Calculations on SrB6 [Pm-3m] (-1.5% uniaxial strain along [110]) with DFT-PBEsol yield a frequency of the lowest Γ-point optical mode (negative values denote imaginary frequencies) of 150.9 cm^-1.

With hybrid DFT (HSE06), we obtain for beta-tungstic oxide [Pbcn, No. 60] (ε_[001] = +3.6%, uniaxial) a distance from tungsten to the furthest atom in its first coordination sphere of 2.189 Å.

Calculations on trigonal WPtS$_{3}$Te [P3m1, No. 156] with r2SCAN+rVV10 yield a ρ$_{calc}$ of 8.063 g cm⁻³, an average distance from each atom to its closest neighbor of 2.470 Å, an a-axis length of 3.500 Å, a unit-cell edge length c of 11.70 Å and a mean bond length between the W site and its 6 nearest neighbours of 2.463 Å.

With r2SCAN+D3(BJ), we obtain for monoclinic C$_{32}$H$_{16}$O$_{6}$ [P2$_{1}$/c, No. 14] (pressure: 2 GPa) an a-axis length of 7.159 Å, a cell length b of 6.846 Å, a unit-cell edge length c of 20.29 Å, a ρ$_{calc}$ of 1.704 g cm⁻³, an average distance from each atom to its closest neighbor of 1.178 Å and a shortest bond length from C to its first coordination sphere of 1.078 Å.

Calculations on orthorhombic RuAs$_{4}$ [C222$_{1}$, No. 20] with DFT (r2SCAN) yield a hole effective mass (harmonic mean over directions) of 0.489 m0.

With DFT-PBEsol, we obtain for rock-salt potassium fluoride a static k value of 6.1. When it is measured, the static permittivity is 5.46 (tabulated).

Calculations on K2CAs2 [C2/m] with DFT (r2SCAN) yield a volume per atom of 31.4 Å^3/atom.

With HISS, we obtain for monoclinic C$_{7}$H$_{8}$N$_{4}$Te [P2$_{1}$, No. 4] (under biaxial strain of -3% in the (010) plane, other dimensions fixed) a theoretical direct band gap of 2.620 eV.

Calculations on YZrN2 [P4/mmm] with AM05 yield a frequency of the lowest Γ-point optical mode (negative values denote imaginary frequencies) of 201.4 cm^-1.

With DFT (r2SCAN), we obtain for tetragonal Zr$_{5}$Cu$_{3}$ [P4/mmm, No. 123] (under biaxial strain of +1% in the (001) plane) a volume per atom of 18.9 Å^3/atom.

With mTASK, we obtain for C6H14Fe2N4O4Se2 [P-1] a hole effective mass (harmonic mean over directions) of 3.660 m0.

With DFT (LDA), we obtain for cubic ordered Au$_{2}$Zn$_{0.5}$Cd$_{0.5}$O$_{4}$ [F$\bar{4}$3m, No. 216] a volume per atom of 13.0 Å^3/atom.